Simulation summary

DFT (LDA) run on AlBN2, sheet finished: EA = 1.85 eV
MACE-MPA-0 (machine-learned potential) run on Fe3WCo2Ni2 (space group Cmm2) finished: Hill shear modulus = 83.73 GPa, Young's modulus E in the Hill approximation = 218.7 GPa, max. Γ phonon freq. (computed cell) = 260.1 cm^-1, W2CoNi–Fe2CoNi mixing energy (Pmmm endmembers as reference) = 9.859 meV/atom
DFT (PBEsol) run on wurtzite aluminum nitride (10-10) (space group P63mc, #186), 8.1 Å film finished: VBM depth below vacuum = 5.71 eV; vs experiment: AlN (P63mc): ionisation energy = 9.5 eV (air-exposed epitaxial film, unchanged after sputter and anneal, synchrotron ARUPS)
PET-MAD-S 1.6 (machine-learned potential) run on Al1 As1 Ga1 Sb1 (space group R3m, #160), neutral Al monovacancy (VAl), 28-atom cell, from the pure elements finished: formation enthalpy = 3.37 eV
r²SCAN+D4 run on alpha-quartz silica (0001) (space group P3221, #154), 9.1 Å film finished: VBM depth below vacuum = 8.70 eV; vs experiment: SiO2 (amorphous): ionisation energy = 9.4 eV
DFT (PBEsol) run on ordered Ga0.2Al0.8N (space group Imm2, #44), C substituting for N (CN) (next to 2 Al and 2 Ga), 10% C (remark: doubtful) finished: total magnetic moment per cell = 0.499 μ_B, largest local magnetic moment (spin contribution) = 0.127 μ_B
DFT (PBEsol) run on ordered Hf0.25Zr0.75O2 (space group Pmm2, #25), Ti substituting for Zr (TiZr) (site 2 of 2), 1 in 6 finished: lattice parameter along the a axis = 3.554 Å, lattice parameter b = 7.133 Å, unit-cell edge length c = 5.174 Å, ⟨d⟩ from the doped site to its 4 NNs = 1.881 Å, relative variation of the volume per atom = -0.514 %
DFT (PBE) run on wurtzite indium nitride (space group P63mc, #186), Eu substituting for In (EuIn), 25% Eu finished: total magnetic moment per cell = 6 μ_B, largest local magnetic moment (spin contribution) = 6.106 μ_B
optB88-vdW run on Al3 N6 Sc2 Y1 (space group C2/m, #12), neutral N monovacancy (VN) (site 2 of 2), 36-atom cell, from the pure elements (remark: doubtful: it includes the strain energy of another functional's geometry) finished: formation enthalpy = 4.10 eV
DFT (PBE) run on Ga1 In2 N3 (space group P3m1, #156), neutral Ga monovacancy (VGa) (site 1 of 2), 36-atom cell, from the pure elements finished: formation enthalpy = 6.04 eV
PW91 run on Ni1 Sn1 Ti2 (100) (space group Ama2, #40), 6.8 Å film finished: work function = 3.83 eV
PET-OMAD-S (machine-learned potential) run on CdI2-type palladium ditelluride finished: mean atomic volume = 23.8 Å^3/atom; vs experiment: volume = 23.90 Å³/atom (113 K, diffraction)
rVV10 run on Ge2 S5 Sn2 Te1 (space group P21, #4) finished: E_form = -0.42 eV/atom
SevenNet-l3i5 (machine-learned potential) run on niobium(V) oxide (Nb2O5) (space group Cmmm, #65) finished: mean atomic volume = 14.4 Å^3/atom; vs experiment: Nb2O5 (C2/c): volume = 11.91 Å³/atom (diffraction)
DFT (PBEsol) run on Mg1 Pb1 Se2 (space group R-3m, #166), Sb substituting for Mg (SbMg), 1 in 7 (remark: doubtful) finished: ΔE_sub = 2.83 eV
DFT (PBEsol) run on Al1 Hf1 Pd1 (110) (space group F-43m, #216), 4.3 Å film finished: density of states N(E) averaged over approximately EF ± 0.2 eV = 1.222 states/eV per atom